DFT results

palladium cobaltate delafossite was studied in DFT (r2SCAN), where its calculated density equals 8.01 g cm⁻³, its energy relative to the most stable decomposition products equals -79 meV/atom, its cohesive energy (E$_{coh}$) equals 4.70 eV atom⁻¹ and its DOS at E$_F$ equals 0.12 per eV per atom. Experimentally, LaNbO4 (C2/c) has a highest zone-centre phonon of 803.4 cm⁻¹ (monoclinic fergusonite, powder, 300 K, Raman spectroscopy). fergusonite lanthanum niobate was studied in DFT (r2SCAN) (remark: without LO-TO splitting), where its ω$_{max}$(Γ) equals 803 1/cm. Zn5Al3CrTa3N12 in Pc was studied in hybrid DFT (HSE06), where its calculated fundamental gap including spin–orbit effects equals 1.70 eV. InMo$_2$B$_2$ in I$\bar{4}$m2 was studied in DFT (r2SCAN), where its total magnetic moment per atom equals 0.00 μB per atom. ordered ReTe$_{1.25}$S$_{0.75}$ in R3m was studied in r²SCAN+rVV10, where its calculated density equals 9.27 g cm⁻³ and its cohesive energy (E$_{coh}$) equals 4.74 eV atom⁻¹. MoTi$_4$Sc$_3$N$_8$ in R$\bar{3}$m was studied in DFT (r2SCAN), where its ΔH$_f$ equals -1.84 eV atom⁻¹. Within DFT (r2SCAN), the (02-1) surface of TaWFeCoGeSi in P1 (no spin) (remark: may be polar) is found to have a surface formation energy of 2.97 J m-2. Within r²SCAN+rVV10, Sr$_7$Cs$_2$ in P$\bar{3}$m1 is found to have a mean atomic volume of 62.0 A^3/atom. In the lab, MnTe (F-43m) shows a Young's modulus of 34 GPa (film, nanoindentation on the). Within r²SCAN+rVV10, zinc-blende manganese telluride is found to have a modulus of elasticity in shear of 12 GPa and an elastic modulus of 32 GPa. ZrVB$_2$O$_6$ in R$\bar{3}$ was studied in DFT (r2SCAN), where its maximum local magnetic moment equals 2.28 μ_B, its J$_s$ equals 0.00 T and its magnetic energy difference ΔE = E$_{other}$ − E$_{FM}$ (lowest-energy other order) equals -5 meV per magnetic atom. Within DFT (r2SCAN), La2YScO6 in P21/c is found to have a mean atomic volume of 14.3 A^3/atom. When Ag2HgSnS4 (wurtzite-stannite, Pmn21) is measured, the band gap is 1.32 eV. Within hybrid DFT (HSE06), Ag2HgSnS4 in I-4 is found to have a calculated smallest direct gap of 1.09 eV.